Computed values

Within perturbation theory (r2SCAN), MgGe3Te4 (space group R3m) (temperature: 600, bands: hse06, carriers: holes, doping: 19) is found to have a high-frequency dielectric constant used as input to AMSET of 31.5.

Ga4GeN5 (space group I-4) was studied in r2SCAN+rVV10, where its atomic volume equals 11.6 Å3/atom.

the AlSc4P5(001) surface (space group I4/m) was studied in r²SCAN, where its WF equals 4.33 eV.

Within r²SCAN, ZnBe3Sc2 (space group P6_3/mmc) is found to have a bulk elastic modulus of 94 GPa.

Within GGA-PBEsol, TaOBr3 (space group P2_1/m) (remark: without LO-TO splitting) is found to have a highest Γ-point phonon frequency of 458 cm⁻¹.

The (100) surface of Cd4TeSe3 (space group Pmm2) was studied in r2SCAN+rVV10, where its specific surface energy equals 0.44 J/m2.

CuAgO2 (space group R-3m) was studied in r2SCAN+U, where its maximum local magnetic moment equals 0.96 Bohr magnetons, its volume magnetization μ0M equals 0.00 T and its energy of the lowest non-ferromagnetic order relative to the ferromagnetic state equals -10 meV per magnetic atom.

Within r2SCAN+rVV10, the (0001) surface of LiScP2S6 (space group P-31c) is found to have an ionization potential (IP) of 7.03 eV.

Within r2SCAN+rVV10, CaMgSn2S4 (space group R-3m) is found to have an atomic volume of 22.5 Å3/atom.

KBe4As3 (space group P4/mmm) was studied in r²SCAN, where its atomic volume equals 17.4 Å3/atom.

Within r2SCAN+rVV10, CaAl3(NO2)F12 (space group C2/m) is found to have a shear modulus of elasticity of 39 GPa and a Young's modulus E of 97 GPa.

stannite Cu2ZnSiTe4 (space group I-42m) (temperature: 600, bands: hse06, carriers: holes, doping: 19) was studied in phonons at Γ and the response to a field (r2SCAN), where its ε_static as supplied to AMSET equals 12.9 and its effective polar-optical-phonon (POP) energy equals 24 meV.

Within r²SCAN, PaTh3C4 (space group R-3m) is found to have a ΔHf of -0.47 eV/atom.

InCu2LiS4 (space group I-4) was studied in r2SCAN+rVV10, where its theoretical density equals 4.00 g/cm3, its formation energy ΔEcp relative to the most competing phases equals 96 meV atom⁻¹, its cohesive energy per atom equals 3.72 eV/atom and its D(EF) equals 0.73 per eV per atom.

Within r²SCAN, Sc2InS4 (space group C2/m) is found to have a magnetization M of 0.00 μ_B/atom.

Within r²SCAN, WTi3O (space group P4/mmm) (remark: the magnetic order is undecided) is found to have a maximum local magnetic moment of 0.44 Bohr magnetons, a volume magnetization μ0M of 0.00 T, a magnitude of the spin polarization at the Fermi level of 0.00 % and an energy of the lowest non-ferromagnetic order relative to the ferromagnetic state of -4 meV per magnetic atom.

orthorhombic HgO was studied in HSE, where its calculated band gap equals 2.47 eV. In the lab, it shows a band gap of 1.9 eV (powder).

Within r2SCAN+rVV10, K6LiCu3Si2As6 (space group R32) is found to have a magnetization M of 0.00 μ_B/atom.

AlNb2Sc2C3 (space group P6_3/mmc) (spin-orbit: if heavy) was studied in r²SCAN, where its electrical resistivity due to phonon scattering at 300 K in the direction of highest conductivity (r²SCAN plus any spin-orbit coupling correction) equals 35.30 μΩ·cm, its ρ_max/ρ_min over directions (r2SCAN, SOC-corrected where applicable) equals 4.04, its r2SCAN Ziman electron-phonon resistivity at 77 K, SOC-corrected where applicable equals 8.50 μΩ·cm, its d ln ρe-ph/dT at T = 300 K (r2SCAN, SOC-corrected where applicable) equals 0.368 % per K, its Drude momentum relaxation time of electrons at 300 K in r2SCAN, with any spin-orbit coupling correction included equals 7.1 fs and its r2SCAN plasma energy including any spin-orbit correction equals 3.81 eV.

Within HSE, Mg3H4O (space group R-3m) is found to have a calculated minimum vertical gap between the valence and conduction bands of 5.29 eV.

Within r²SCAN, D019 Ir3W is found to have a magnetization M of 0.00 μ_B/atom.

the K2H(01-13) surface (space group P-3m1) was studied in r²SCAN, where its specific surface energy equals 0.19 J/m2.

Nb2CSb (space group R3m) was studied in Meep, on r2SCAN, where its wire-grid polarizer extinction ratio at 193 nm equals 23.7 dB and its WGP transmittance at 193 nm equals 35 %.

MAX-phase GaZr2C was studied in r²SCAN, where its ΔHf equals -0.83 eV/atom.